According to optB86b-vdW, Cr2GeC MAX phase has a bulk modulus B of 195 GPa. In experiments on it, the bulk modulus is 182 GPa (compression to 50 GPa).